Calculated properties

Compound & Symmetry & System & expt. & Theory & Remark & Static εr \\
\hline
ordered Ba0.5Sr0.5TeO3 & R-3, #148 & - & - & r2SCAN & - & 10.5 \\
ordered Rb0.5K0.5TlS & Pm, #6 & - & - & PBEsol & - & 10.0 \\
zinc-blende gallium nitride & - & +2.4% biaxial strain parallel to (110) & unstrained GaN (zincblende, F-43m): static permittivity = 9.3 & PBEsol+D3(BJ) & - & 10.9 \\
GeO6Zr2 & Cm, #8 & - & - & PBEsol & - & 22.4 \\
ordered Sc0.5In0.25Al0.25N & P3m1, #156 & - & - & r2SCAN & - & 11.9 \\
beryllium peroxide & Pa-3, #205 & +1% biaxial strain parallel to (001) & - & PBEsol & - & 15.0 \\
germanium diselenide & I-42d, #122 & - & - & PBEsol & - & 11.9 \\
AlCuInLiS3Te & P1, #1 & - & - & PBEsol & doubtful & 9.9 \\
KRbS5 & Cm, #8 & - & - & PBEsol & - & 6.3 \\
BeHgS2 & Pmc21, #26 & - & - & PBEsol & doubtful & 12.9 \\
BaP2S8Ti & P-3, #147 & +3% biaxial strain parallel to (0001) & - & r2SCAN & doubtful & 28.9 \\
Ca3MgO4 & Cmmm, #65 & +1.6% axial strain in the [001] direction & Ca3MgO4 (alloy, Fm-3m): static permittivity = 10 (film, 15 nm, capacitance-voltage) & PBEsol & - & 20.1 \\
BaN2Sr4Te2 & C2/m, #12 & - & - & r2SCAN+D3(BJ) & doubtful & 17.6 \\
K2SiH6 & P-3m1 & - & - & LDA & - & 6.8 \\
strontium yttrium oxide & Fd-3m, #227 & - & SrY2O4 (Pnma): static permittivity = 15.4 (polycrystal, microwave measurement at 11 GHz) & PBEsol & - & 13.8 \\
ordered CaS0.25Se0.75 & Cmmm, #65 & -3.6% biaxial strain parallel to (001) & - & PBEsol & - & 11.5 \\
cubic zinc telluride & - & [110], [001] shear strain component = +1.5% & unstrained ZnTe (F-43m): static permittivity = 10.1 (300 K) & r2SCAN & - & 10.5 \\
H5KNa2Zn & Immm, #71 & -1% biaxial strain parallel to (001) & - & r2SCAN & - & 13.3 \\
HIrS2 & P3m1, #156 & - & - & PBEsol & - & 10.9 \\
ordered Al2CS0.5Se0.5 & I-4, #82 & [100], [001] shear strain component = +1.8% & - & r2SCAN & - & 10.3 \\
ecandrewsite (zinc metatitanate) & - & - & static permittivity = 21 (ceramic, at microwave frequency) & PBEsol & - & 26.0 \\
barium trisulfide & Aea2, #41 & -1.2% axial strain in the [010] direction & - & PBEsol & doubtful & 10.0 \\
LiAgPb2I6 & R3 & at 4 GPa & - & PBEsol & - & 15.0 \\
BaSrBi2S5 & Cm & +1.2% shear strain between [100] and [010] & - & r2SCAN & - & 52.3 \\
Cl4Cs2F2Ge & I4/mmm, #139 & +2% biaxial strain parallel to (001) & - & PBEsol & - & 6.8 \\
O12Pb3Sr4Zr & P-1, #2 & -0.8% biaxial strain parallel to (010) & - & r2SCAN & - & 21.4 \\
NaScSe2 & R3m & - & - & r2SCAN & - & 15.5 \\
CsLaO8Te2 & P-3m1, #164 & - & - & r2SCAN & - & 7.7 \\
Ca4ClPTe2 & I4/mmm, #139 & - & - & PBEsol & - & 17.0 \\
AcKTe2 & R-3m, #166 & - & - & r2SCAN & - & 11.1 \\
BeCdSeTe & Pmm2 & - & - & r2SCAN & - & 10.1 \\
strontium metaphosphate & P-31m, #162 & - & - & PBEsol & - & 9.6 \\